rev-vdW-DF2 predicts that Ga4TeSe3 [P63mc] has a cell volume per atom of 26 Å³ per atom.
PBEsol gives La3Li2Sn2 [Immm] (+1.2% biaxial strain in the (001) plane) a cell volume per atom of 29 Å³ per atom.
When VC (Fm-3m) is measured, the volume is 9.14 Å³/atom (diffraction). PET-MAD-S 1.6 (machine-learned potential) gives VC [P63/mmc] (started as wurtzite) a cell volume per atom of 11 Å³ per atom.
PBEsol gives Ru4O5 [Cmcm] a cell volume per atom of 10 Å³ per atom.
EAM (force field) gives Co5Ni3Pd2 [Amm2] a cell volume per atom of 12 Å³ per atom.
PBEsol predicts that K2TlPO4 [Imm2] (-1.5% biaxial strain in the (001) plane) has a cell volume per atom of 17 Å³ per atom.
rVV10 gives In4PbGe3Te4 [Pm] (+0.75% biaxial strain in the (001) plane) a cell volume per atom of 35 Å³ per atom.
PBE+U predicts that NaLi4CrO4 [Pmmn] has a cell volume per atom of 11 Å³ per atom.
HISS gives Hf3Nb3Ir2 [Pmm2] a cell volume per atom of 18 Å³ per atom.
Measurements on unstrained S (P21/c) find a volume of 26.50 Å³/atom (diffraction). r2SCAN+D3(BJ) predicts that S [P21/c] (-2.4% biaxial strain in the (100) plane) has a cell volume per atom of 24 Å³ per atom.
SevenNet-l3i5 (machine-learned potential) predicts that FePd [R-3m] has a cell volume per atom of 14 Å³ per atom.
LDA predicts that InSbTe2 [C2/m] has a cell volume per atom of 36 Å³ per atom.
PET-OMat-S (machine-learned potential) gives La2Fe2O3S2 [I4/mmm] (-1.2% uniaxial strain along [110]) a cell volume per atom of 17 Å³ per atom.
r2SCAN gives Sr2MgTe3 [P-3m1] (P-3m1 order with 17% unlike pairs) a cell volume per atom of 34 Å³ per atom.
In experiments on C14H16Cu2N8S4 (P-1), the volume is 11.05 Å³/atom (100 K, diffraction). r2SCAN+rVV10 predicts that C14H16Cu2N8S4 [P-1] has a cell volume per atom of 11 Å³ per atom.
HSE06 gives Cd4MgHgSe4Te2 [Pmm2] (at 6 GPa) a cell volume per atom of 28 Å³ per atom.
HSE06 predicts that ilmenite-type ZnTiO3 has a cell volume per atom of 10 Å³ per atom.
SOGGA11 gives Li3Y3Pd2PtSi3 [Cc] a cell volume per atom of 17 Å³ per atom.
HISS predicts that K2Li2HfS4 [C2/m] has a cell volume per atom of 21 Å³ per atom.
PBEsol predicts that CaPdSnGe [R3m] has a cell volume per atom of 23 Å³ per atom.
rev-vdW-DF2 predicts that Pt3SSe5 [P31m] has a cell volume per atom of 20 Å³ per atom.
MACE-MPA-0 (machine-learned potential) gives Ta3VCo2 [Fmm2] (+1.5% uniaxial strain along [001]) a cell volume per atom of 15 Å³ per atom.
r2SCAN gives Ti3WAlCo [Amm2] a cell volume per atom of 15 Å³ per atom.
optPBE-vdW predicts that Ti2AlC MAX phase has a cell volume per atom of 14 Å³ per atom.